{"compound": "α-Gd", "method": "MACE-MPA-0 (machine-learned potential)", "volume [Å³ per atom]": 33, "observed": "volume 33.10 Å³/atom (diffraction)"}
{"compound": "hexagonal close-packed Zn", "method": "PBE+D3(BJ)", "volume [Å³ per atom]": 14, "observed": "volume 15.21 Å³/atom (diffraction)"}
{"compound": "Pb3CGe2", "space_group": "F222, #22", "method": "DFT-PBEsol", "volume [Å³ per atom]": 27}
{"compound": "Na3BS3", "space_group": "C2/c, #15", "method": "DFT-r2SCAN", "volume [Å³ per atom]": 20, "observed": "volume 20.90 Å³/atom (diffraction)"}
{"compound": "In4AlAs2Sb3", "space_group": "R3m, #160", "method": "DFT-PBE", "volume [Å³ per atom]": 32}
{"compound": "ordered In0.25Ga0.75Sb", "space_group": "P-43m, #215", "method": "PET-OMAD-S (machine-learned potential)", "volume [Å³ per atom]": 30}
{"compound": "ordered Si2.5Ge0.5N4", "space_group": "I-4, #82", "method": "PET-OMat-S+D3(BJ) (machine-learned potential)", "volume [Å³ per atom]": 10}
{"compound": "ordered In0.25Al0.75N", "space_group": "P3m1, #156", "method": "PET-OMAD-S (machine-learned potential)", "volume [Å³ per atom]": 12}
{"compound": "MgZnGe2O6", "space_group": "R3, #146", "method": "DFT-PBEsol", "volume [Å³ per atom]": 10}
{"compound": "Ta3Nb3As2P4", "space_group": "Cm, #8", "method": "MACE-MPA-0 (machine-learned potential)", "volume [Å³ per atom]": 16}
{"compound": "CrCl3", "space_group": "C2/m", "method": "rev-vdW-DF2", "volume [Å³ per atom]": 22, "observed": "CrCl3 (P3212): volume 22.60 Å³/atom (diffraction)"}
{"compound": "CsSn2Cl5", "space_group": "I4/mcm", "method": "DFT-r2SCAN", "volume [Å³ per atom]": 32, "observed": "volume 30.91 Å³/atom (diffraction)"}
{"compound": "Al2GaPSb2", "space_group": "I-4m2, #119", "method": "PET-MAD-S 1.6 (machine-learned potential)", "volume [Å³ per atom]": 26}
{"compound": "Rb3NaO12", "space_group": "I-42m", "method": "DFT-PBE", "volume [Å³ per atom]": 19}
{"compound": "BaCaZr2O6", "space_group": "I-42m, #121", "method": "DFT-r2SCAN", "volume [Å³ per atom]": 14}
{"compound": "wurtzite CdTe", "space_group": "P63mc", "method": "DFT-PBEsol", "volume [Å³ per atom]": 34, "observed": "CdTe (F-43m): volume 34.01 Å³/atom (diffraction)"}